| Compound | Space group | System | Functional | Remark | Result | experiment |
|---|---|---|---|---|---|---|
| LaLiSb | F-43m | - | DFT-r2SCAN | - | mass per unit volume 5.72 g/cm3; cohesive energy E$_c$ 3.56 eV/atom; D(E$_F$) 0.483 per eV per atom | - |
| Al$_2$Ca$_5$S$_8$ | P-4 | - | DFT-r2SCAN | - | cell volume per atom 24.0 Å³/atom | - |
| 3R-Ta2CS2 | R-3m | - | r²SCAN+D3 | - | cell volume per atom 15.8 Å³/atom | - |
| alpha-sodium hydroxide | - | - | DFT-r2SCAN | - | cell volume per atom 10.5 Å³/atom | NaOH (P21/m): volume 10.98 Å³/atom (diffraction) |
| SnMnAg$_2$Te$_4$ | I-42m | - | DFT-r2SCAN | - | mass per unit volume 5.66 g/cm3; E$_{compound}$ − E$_{competing}$ phases 2 meV atom⁻¹; cohesive energy E$_c$ 2.93 eV/atom | - |
| BeCeN$_2$ | I-42d | - | DFT-r2SCAN | - | heat of formation -1.08 eV/atom | - |
| Co$_2$Cs$_2$O$_5$ | P6$_3$ | transition: Curie | r²SCAN+U fit to orders, mean field | - | mean-field Curie temperature from energy mapping 1939 K | - |
| VCs$_2$F$_6$ | I4/mmm | - | r²SCAN+U | - | heat of formation -3.18 eV/atom | - |
| ZrSmF$_7$ | P2$_1$ | - | PBE0 | - | heat of formation -4.13 eV/atom | - |
| SnPt$_2$Er$_2$ | P4/mbm | - | DFT-PBE | 4f moments left out | magnetic moment 0.00 μB per atom | - |
| Au$_3$Cs$_3$SbP | R3m | - | DFT-r2SCAN | - | heat of formation -0.60 eV/atom | - |
| OsGaPb$_2$O$_6$ | C2/m | - | DFT-r2SCAN | - | magnetic moment 0.00 μB per atom | - |